Computed values

Cr2GeC MAX phase (P63/mmc) was studied in vdW-DF-cx (remark: in its own antiferromagnetic order), where its total magnetic moment per atom equals 0.0 μB per atom.
Within r²SCAN+D3, rutile CrO$_{2}$ (P4$_{2}$/mnm) is found to have a total magnetic moment per atom of 0.7 μB per atom. As measured, it has a saturation moment per atom of 0.677 μB (0 K).
Within SCAN, skutterudite Ru4PrP12 (remark: 4f moments left out) is found to have a total magnetic moment per atom of 0.0 μB per atom.
Within revPBE, Magnéli phase Ti$_{4}$O$_{7}$ (remark: in its own antiferromagnetic order) is found to have a total magnetic moment per atom of 0.0 μB per atom.
Within HSE06+D3, L12 FePd$_{3}$ (Pm$\bar{3}$m) is found to have a total magnetic moment per atom of 1.2 μB per atom. In experiments on it, the saturation moment per atom is 1 μB (Cu3Au type, approximate value).
Within optB88-vdW, orthorhombic Fe$_{3}$Al$_{2}$Si$_{4}$ (Cmcm) is found to have a total magnetic moment per atom of 0.0 μB per atom.
half-Heusler TiNiSb was studied in revTPSS, where its total magnetic moment per atom equals 0.0 μB per atom.
NaCl-type YbAs was studied in optB86b-vdW, where its total magnetic moment per atom equals 0.0 μB per atom.
Ba2YCu3O7 (Pmmm) was studied in vdW-DF2, where its total magnetic moment per atom equals 0.0 μB per atom.
EuRu4Sb12 (Im-3) was studied in r²SCANh, where its total magnetic moment per atom equals 0.4 μB per atom. Measurements on EuRu4Sb12 (Im-3) find a saturation moment per atom of 0.3647 μB (polycrystal, 2.1 K, magnetisation).
half-Heusler TiCoSb was studied in BEEF-vdW, where its total magnetic moment per atom equals 0.0 μB per atom.
Within B3LYP, tetragonal UAs$_{2}$ (P4/nmm) (remark: in its own antiferromagnetic order) is found to have a total magnetic moment per atom of 0.0 μB per atom.